When CdAg<sub>2</sub>GeTe<sub>2</sub>Se<sub>2</sub> [No. 5] is calculated with HSE06 with spin-orbit coupling where it matters, at 300 K, the conduction-band DOS effective mass from HSE06 is 0.10 m0.
We ran DFT (r2SCAN) on Ga<sub>2</sub>MgGeN<sub>4</sub> [No. 7] and found that its density ρ is 5.26 g/cm3, its ΔE vs. competing phases is 15 meV per atom and its cohesive energy E<sub>c</sub> is 4.48 eV atom⁻¹.
When Ru<sub>2</sub>RbO<sub>6</sub> [No. 227] is calculated with DFT (r2SCAN), the maximum local magnetic moment is 1.04 Bohr magnetons, the magnetization is 0.00 T, the modulus of the electron spin polarization P(E<sub>F</sub>) is 0.00 % and the ferromagnetic stabilization energy relative to the lowest competing magnetic order is -52 meV per magnetic atom.
We ran r2SCAN+rVV10 on K4(O2)F2 [C2/m] and found that its shear modulus is 17 GPa and its modulus of elasticity in tension is 44 GPa.
We ran a calculation of effective masses (r2SCAN on HSE06's structure, without spin-orbit coupling) on Zr3SnO8 [P-4m2] and found that its magnitude of the exchange splitting of the conduction band edge is 0.00 eV, its energy separation to the next conduction band at the CBM is 0.31 eV, its minimum VB1–VB2 splitting over states near the VBM is 0.17 eV, its lowest hole effective mass in any crystal direction is 2.39 m0, its m<sub>h</sub>* along the heaviest direction is 5.07 m0 and its magnitude of the exchange splitting of the valence band edge is 0.00 eV.
We ran DFT (r2SCAN) on the PtB(10-11) surface [No. 194] (remark: perhaps lowered by a distortion) and found that its surface formation energy is 0.52 J/m^2.
When Si3N4 [P2/m] (temperature: 300) is calculated with DFT (r2SCAN), the lattice contribution to the thermal conductivity at 300 K, maximized over direction (Boltzmann equation, r2SCAN functional) is 273.82 W m⁻¹ K⁻¹, the isotopically pure average lattice thermal conductivity at 300 K (r2SCAN, BTE) is 178.86 W m⁻¹ K⁻¹, the four-phonon scattering fraction for heat-carrying modes at 300 K from the Boltzmann transport equation with r2SCAN is 2.1 %, the phonon mean free path at which the normalized cumulative κ<sub>L</sub> reaches 0.5 (BTE with r2SCAN, T = 300 K) is 259.6 nm, the κ<sub>L</sub> along a at 300 K (BTE, r2SCAN) is 132.96 W m⁻¹ K⁻¹ and the b-axis lattice thermal conductivity at 300 K from the Boltzmann transport equation with r2SCAN is 273.82 W m⁻¹ K⁻¹. When Si3N4 (P63/m) is measured, the thermal conductivity is 69 W/(m K) (in the basal plane, 300 K).
We ran DFT (r2SCAN) on V<sub>2</sub>PdZn<sub>2</sub>O<sub>8</sub> [No. 2] and found that its heat of formation is -1.98 eV atom⁻¹.
When Mn<sub>5</sub>Ba<sub>6</sub>O<sub>15</sub> [No. 155] (temperature: 300) is calculated with Boltzmann equation in PET-OMat, on a structure that the potential relaxed and DFT didn't, the off-diagonal fraction κ<sub>OD</sub>/κ<sub>L</sub> at 300 K (phonon Boltzmann transport, MLFF) is 41.00 %, the proportion of heat-carrying phonon scattering due to 4-phonon interactions at 300 K (Peierls-Boltzmann equation, machine-learning force field) is 4.0 %, the phonon mean free path at 50% cumulative lattice thermal conductivity at 300 K (BTE, machine-learning potential) is 9.9 nm, the κ<sub>ph</sub>(300 K) along a from Boltzmann transport with a machine-learned force field is 0.88 W m⁻¹ K⁻¹, the phononic thermal conductivity κ<sub>ph</sub> parallel to the crystallographic b axis at 300 K from the BTE with a machine learning potential (MLP) is 0.88 W m⁻¹ K⁻¹ and the lattice thermal conductivity along the c axis at 300 K (BTE, MLIP) is 1.89 W m⁻¹ K⁻¹.
When AlSc<sub>3</sub>B<sub>4</sub>N<sub>2</sub> [No. 166] is calculated with DFT (r2SCAN), the shear modulus is 178 GPa and the modulus of elasticity in tension is 416 GPa.
We ran DFT (r2SCAN) on Cu<sub>3</sub>CsSe<sub>3</sub> [No. 223] and found that its reflectance difference between polarizations at 555 nm is 0 points.
We ran DFT (r2SCAN) on TiCr<sub>2</sub>O<sub>5</sub> [No. 15] and found that its magnetization M is 0.00 μB per atom.
When Al<sub>3</sub>Sb<sub>4</sub> [No. 160] is calculated with r2SCAN+rVV10, the volume is 29.5 Å³/atom.
We ran Meep, on r2SCAN with the gap of HSE06 on PtPS [No. 60] and found that its ER of the wire-grid polarizer (WGP) at 248 nm is 42.8 dB and its wire-grid transmittance T at λ = 248 nm is 40 %.
We ran hybrid DFT (HSE06) on Ga<sub>3</sub>In<sub>3</sub>As<sub>2</sub>P<sub>4</sub> [No. 122] and found that its calculated direct band gap is 1.54 eV.
When Ga<sub>2</sub>Ho [No. 191] is calculated with DFT (r2SCAN), the heat of formation is -0.75 eV atom⁻¹.
We ran DFT (r2SCAN) on KLaSn3Se5 [R3m] and found that its volume is 30.1 Å³/atom.
We ran DFT (r2SCAN) on CsGe<sub>8</sub>H [No. 10] and found that its shear modulus is 30 GPa and its modulus of elasticity in tension is 73 GPa.
When Nb<sub>3</sub>SnBaKO<sub>9</sub> [No. 156] is calculated with DFT (r2SCAN), the volume is 13.4 Å³/atom.
We ran DFT (r2SCAN) on Tl<sub>2</sub>Sb<sub>2</sub>O<sub>9</sub>P<sub>2</sub> [No. 4] and found that its heat of formation is -1.81 eV atom⁻¹.
We ran r2SCAN+rVV10 on W<sub>2</sub>TaTlSe<sub>6</sub> [No. 189] and found that its density ρ is 8.24 g/cm3, its ΔE vs. competing phases is 6 meV per atom and its cohesive energy E<sub>c</sub> is 5.02 eV atom⁻¹.
When Pt<sub>3</sub>TeSe<sub>3</sub> [No. 160] is calculated with vdW-DF3-opt2, the volume is 20.9 Å³/atom.
We ran DFT-PBEsol on PbLuMn2Te8 [P4mm] and found that its calculated E<sub>g</sub> is 0.00 eV.
When MgSb<sub>2</sub> [No. 98] (temperature: 300) is calculated with r2SCAN+rVV10, the lattice contribution to the thermal conductivity at 300 K, maximized over direction (Boltzmann equation, r2SCAN functional) is 4.22 W m⁻¹ K⁻¹, the isotopically pure average lattice thermal conductivity at 300 K (r2SCAN, BTE) is 3.48 W m⁻¹ K⁻¹, the four-phonon scattering fraction for heat-carrying modes at 300 K from the Boltzmann transport equation with r2SCAN is 11.5 %, the phonon mean free path at which the normalized cumulative κ<sub>L</sub> reaches 0.5 (BTE with r2SCAN, T = 300 K) is 50.9 nm, the κ<sub>L</sub> along a at 300 K (BTE, r2SCAN) is 3.05 W m⁻¹ K⁻¹ and the b-axis lattice thermal conductivity at 300 K from the Boltzmann transport equation with r2SCAN is 3.05 W m⁻¹ K⁻¹.
When Ga<sub>12</sub>HgCs<sub>4</sub>Sb<sub>6</sub>P<sub>4</sub> [No. 148] is calculated with DFT (r2SCAN), the shear modulus is 36 GPa and the modulus of elasticity in tension is 87 GPa.
When Ni3As [I-4] is calculated with DFT-PBEsol, the density ρ is 9.02 g/cm3, the ΔE vs. competing phases is 33 meV per atom and the Fermi-level density of states is 0.53 per eV per atom.
We ran r2SCAN+rVV10 on In<sub>2</sub>MgP<sub>4</sub> [No. 122] and found that its density ρ is 3.70 g/cm3, its ΔE vs. competing phases is 132 meV per atom and its cohesive energy E<sub>c</sub> is 3.34 eV atom⁻¹.
We ran DFT (r2SCAN) on the In<sub>14</sub>O<sub>15</sub>(31-1) surface [No. 8] and found that its surface formation energy is 0.70 J/m^2.
We ran r2SCAN+U on CaVO2 [R-3m] and found that its incompressibility is 148 GPa.
When the InCdHgAgS<sub>4</sub>(110) surface [No. 82] is calculated with r2SCAN+rVV10, the surface formation energy is 0.69 J/m^2.
When Zr<sub>3</sub>B<sub>4</sub>Se [No. 187] is calculated with DFT-PBEsol, the volume is 12.2 Å³/atom.
When GeSiS<sub>4</sub> [No. 82] (bands: hse06, direction: fastest, kelvin: 300, field: 20, length: 50) is calculated with ensemble Monte Carlo (on r2SCAN's valleys corrected by HSE06), the longitudinal electron mobility (∥ E, Monte Carlo) is 71 cm² V⁻¹ s⁻¹.